Computed values

Q: What does RPBE give for K2TaNbO6 (Fm-3m)?
A: The computed E<sub>g</sub> (direct) is 1.815 eV.

Task: estimate the GW (G0W0@PBE) result for TiZrSr<sub>2</sub>O<sub>6</sub> (P4mm, No. 99).
Answer: computed E<sub>g</sub> (direct) 4.155 eV

Q: What does PBEsol give for cubic TiSrO<sub>3</sub> (-4.5% uniaxial strain along [111])?
A: The computed E<sub>g</sub> (direct) is 1.867 eV.
As measured, unstrained TiSrO3 (cubic perovskite, Pm-3m) has a smallest direct gap of 3.75 eV (Γ-Γ).

Task: estimate the PBE result for a nanosheet of ScBiSeTe<sub>2</sub> (+4.8% uniaxial strain along a shortest lattice vector, other dimensions held).
Answer: computed E<sub>g</sub> (direct) 0.865 eV

Q: What does GW (G0W0@LDA) give for ZrO<sub>2</sub> (P4<sub>2</sub>/nmc, No. 137)?
A: The computed E<sub>g</sub> (direct) is 5.904 eV.
When ZrO2 (tetragonal, P42/nmc) is measured, the smallest direct gap is 5.87 eV (film, nanostructure, 5 nm layers in Al2O3 nanolaminate, Al2O3 absorption subtracted, optical transmission and reflection).

Task: estimate the GW (G0W0@PBE) result for CdTe.
Answer: computed E<sub>g</sub> (direct) 1.284 eV
Experimentally, CdTe (F-43m) has a band gap of 1.49 eV (300 K).

Q: What does HSE06@PBE give for ZrGe<sub>3</sub>O<sub>8</sub> (C222, No. 21) (-1% biaxial strain in the (100) plane)?
A: The computed E<sub>g</sub> (direct) is 4.375 eV.

Task: estimate the GW (G0W0@PBE) result for TiSiC2 (P63mc) (-1.5% uniaxial strain along [0001]).
Answer: computed E<sub>g</sub> (direct) 1.749 eV

Q: What does HSE06@PBE give for ZnCd<sub>2</sub>F<sub>6</sub> (Immm, No. 71) (at 3 GPa)?
A: The computed E<sub>g</sub> (direct) is 5.333 eV.

Q: What does GFN1-xTB (tight binding) give for AlB<sub>3</sub>N<sub>4</sub> (Imm2, No. 44) (at 0.5 GPa)?
A: The computed E<sub>g</sub> (direct) is 1.352 eV.

Q: What does PBE give for a nanosheet of Bi<sub>2</sub>Sb<sub>4</sub>Se<sub>3</sub>Te<sub>6</sub> (+1% biaxial strain in its plane)?
A: The computed E<sub>g</sub> (direct) is 0.837 eV.

Q: What does HSE06@PBE give for Ga4TeSe3 (P3m1)?
A: The computed E<sub>g</sub> (direct) is 1.095 eV.

Task: estimate the HSE06@PBE result for PtCdH<sub>6</sub> (R-3, No. 148) (at 6 GPa).
Answer: computed E<sub>g</sub> (direct) 3.050 eV

Q: What does HSE06@PBE give for Mg<sub>2</sub>HgS<sub>3</sub> (P6<sub>3</sub>mc, No. 186)?
A: The computed E<sub>g</sub> (direct) is 2.028 eV.

Task: estimate the GLLB-SC result for wurtzite ZnS.
Answer: computed E<sub>g</sub> (direct) 3.548 eV
Measurements on it find a band gap of 3.91 eV (2H, 2 K, gap at Gamma).

Task: estimate the HSE06 result for InAl4P5 (R3m) (-3% uniaxial strain along [0001]).
Answer: computed E<sub>g</sub> (direct) 2.634 eV

Q: What does PW91 give for La<sub>2</sub>O<sub>3</sub> (P6/mmm, No. 191) (started as P321)?
A: The computed E<sub>g</sub> (direct) is 1.897 eV.
In the lab, La2O3 (C-form, Ia-3) shows an optical gap of 5.6 eV (film, onset of strong absorption, UV absorption edge).

Task: estimate the HSE06 result for LaScTa2Se8 (Cm).
Answer: computed E<sub>g</sub> (direct) 1.244 eV

Q: What does PBE+D3 give for SiGe (R-3m, No. 166)?
A: The computed E<sub>g</sub> (direct) is 0.894 eV.

Task: estimate the PBEsol result for wurtzite AlSb (on the lattice of GaSb).
Answer: computed E<sub>g</sub> (direct) 1.027 eV
In the lab, unstrained AlSb (F-43m) shows a smallest direct gap of 2.15 eV.

Task: estimate the PBEsol result for Ge3Si (P3m1) (remark: doubtful: the gap is so narrow that the bands may be crossed or inverted).
Answer: computed E<sub>g</sub> (direct) 0.024 eV

Q: What does HSEsol give for Zr<sub>2</sub>Ba<sub>3</sub>S<sub>7</sub> (I4/mmm, No. 139)?
A: The computed E<sub>g</sub> (direct) is 1.532 eV.
As measured, Zr2Ba3S7 (P42/mnm) has a band gap of 1.28 eV (single crystal, 295 K, photoluminescence peak).

Task: estimate the HSE06 result for Al<sub>2</sub>BiScO<sub>6</sub> (R32, No. 155).
Answer: computed E<sub>g</sub> (direct) 3.589 eV

Task: estimate the PBE+D3(BJ) result for BiSbSe<sub>3</sub> (C2/m, No. 12) (remark: doubtful: the gap is so narrow that the bands may be crossed or inverted).
Answer: computed E<sub>g</sub> (direct) 0.121 eV

Task: estimate the HSE06@PBE result for SnHfSi<sub>2</sub>O<sub>8</sub> (I-4m2, No. 119) (+4.5% shear strain between [100] and [001]).
Answer: computed E<sub>g</sub> (direct) 4.397 eV

Task: estimate the r2SCAN result for zinc-blende BP (F-43m, No. 216) (-3% uniaxial strain along [110]).
Answer: computed E<sub>g</sub> (direct) 3.086 eV
In the lab, BP (F-43m) shows a smallest direct gap of 4.25 eV (film, photo- and electroreflectance).

Q: What does GW (G0W0@PBE) give for Pb2HfTiO6 (Fm-3m) (+0.75% biaxial strain in the (001) plane)?
A: The computed E<sub>g</sub> (direct) is 2.714 eV.

Q: What does PBE give for ScIn3O6 (P-3m1)?
A: The computed E<sub>g</sub> (direct) is 1.472 eV.

Task: estimate the BLYP result for SnO<sub>2</sub> (R32, No. 155).
Answer: computed E<sub>g</sub> (direct) 2.011 eV
In the lab, SnO2 (P42/mnm) shows a band gap of 3.6 eV (bulk).

Task: estimate the PBE result for Sn<sub>5</sub>S<sub>7</sub>Se<sub>3</sub> (P3m1, No. 156) (P3m1 order with 30% unlike pairs).
Answer: computed E<sub>g</sub> (direct) 1.104 eV

Task: estimate the HSE06@PBE result for ZnMgSe<sub>2</sub> (Cm, No. 8) (+1.6% biaxial strain in the (100) plane, other dimensions held).
Answer: computed E<sub>g</sub> (direct) 2.761 eV

Q: What does HSE06@PBE give for ZrHfO<sub>4</sub> (I4<sub>1</sub>/a, No. 88) (+4.5% biaxial strain in the (001) plane, other dimensions held)?
A: The computed E<sub>g</sub> (direct) is 5.593 eV.